With r2SCAN+U+rVV10, we obtain for V₂Mn₂₃O₅₀ [C2/m] a K0 of 76 GPa. With DFT-r2SCAN, we obtain for MgAgAsS₃ [P2₁3] a K0 of 38 GPa. Calculations on ordered Hf₀.₅Ti₀.₅Ru [Fm3̄m] with DFT-r2SCAN yield a K0 of 217 GPa. Calculations on Ni₁₇Lu₂ [P6₃/mmc] with DFT-r2SCAN yield a K0 of 181 GPa. Calculations on SnLa₂O₂S₃ [Pnma] with r2SCAN+rVV10 yield a K0 of 72 GPa. Calculations on Bi2CdO4 [C2/m] with r2SCAN+D4 yield a K0 of 60 GPa. With DFT-r2SCAN, we obtain for Zr₃AlGeSiSe₃ [P4̄m2] a K0 of 112 GPa. With r2SCAN+rVV10, we obtain for Tl₂HfCl₆ (thallium hafnium chloride) [Fm3̄m] a K0 of 23 GPa. With DFT-r2SCAN, we obtain for IrY₂ [Pnnm] a K0 of 59 GPa. Calculations on Au₂CuZr₆ [I4/mmm] with DFT-r2SCAN yield a K0 of 123 GPa. Calculations on Ca₁₅Ge₇Si₂O₃₂ [P1] with DFT-r2SCAN yield a K0 of 89 GPa. Calculations on Hf5NbC6 [C2/m] with DFT-r2SCAN yield a K0 of 258 GPa. With DFT-r2SCAN, we obtain for Th₃CeO₈ [R3̄m] a K0 of 197 GPa. With DFT-r2SCAN, we obtain for Zr₁₁N₁₅ [C2/m] a K0 of 188 GPa. Calculations on Gd₃NTe₃ [Pnma] with r2SCAN+rVV10 yield a K0 of 51 GPa. With DFT-r2SCAN, we obtain for ordered Hg₀.₂₅Zn₀.₇₅Te [I4̄2m] a K0 of 47 GPa. Calculations on InSr₁₁Sb₉ [Iba2] with r2SCAN+rVV10 yield a K0 of 35 GPa. Calculations on Al₈Ga₈GeSi₃Sb₈Te₄ [P222] with r2SCAN+rVV10 yield a K0 of 57 GPa. With DFT-r2SCAN, we obtain for Nb₇Ni₃O₂₀ [P1̄] a K0 of 181 GPa. Calculations on MnSmSrO₄ [I4mm] with r2SCAN+U yield a K0 of 151 GPa. With r2SCAN+rVV10, we obtain for CuAu2TaTe4 [Pma2] a K0 of 35 GPa. With r2SCAN+rVV10, we obtain for CuGe₃SbTe [P3m1] a K0 of 62 GPa. With r2SCAN+rVV10, we obtain for Y₂Lu₂C₃ [C2] a K0 of 92 GPa. With DFT-r2SCAN, we obtain for HfCdBa₂O₅ [Pnma] a K0 of 107 GPa. Calculations on Zn₂Ni₂₀MoB₆ [F4̄3m] with DFT-r2SCAN yield a K0 of 245 GPa. Calculations on MgCa₃Li₆P₂N₈ [P1] with DFT-r2SCAN yield a K0 of 82 GPa. With r2SCAN+U, we obtain for MnCr₂O₄ (manganese chromite) [Fd3̄m] a K0 of 187 GPa. Measurements on it find a bulk modulus of 199.2 GPa (powder, synchrotron XRD in diamond-anvil cell to 9 GPa). Calculations on ordered Cd₀.₂₅Zn₀.₇₅Te [I4̄2m] with r2SCAN+rVV10 yield a K0 of 50 GPa. Calculations on Ga₂IrNiAc [P4/nmm] with DFT (LDA) yield a K0 of 126 GPa. With r2SCAN+U, we obtain for Mn3V2O8 [Cmce] a K0 of 113 GPa. Measurements on it find a bulk modulus of 106 GPa (high-pressure X-ray diffraction to 12 GPa). Calculations on Cd₁₃Tl₂Te₁₆ [P4̄m2] with r2SCAN+rVV10 yield a K0 of 37 GPa. With r2SCAN+rVV10, we obtain for CsSi₃P₂ [Cmc2₁] a K0 of 50 GPa.